DFT results

crystal	space group	system	expt.	method	theoretical Eg [eV]
gamma-Y2Si2O7	P21/c	-	-	DFT-HSE06	6.73
rhombohedral La₄Zr	R3̄m	at a pressure of 2 GPa	-	DFT-r2SCAN	0.00
orthorhombic Pd₃HgO₆	Cmmm	lattice parameters set to Pd₃ZnO₆ values	-	PBEsol+DMFT	0.48
tetragonal Ba₂IrO₄	I4/mmm	shear strain of +1.2% between the [100] and [001] directions	Ba2IrO4 (I4/mmm): band gap 0.11 eV (film, 295 K, optical absorption edge)	DFT-HSE06	0.00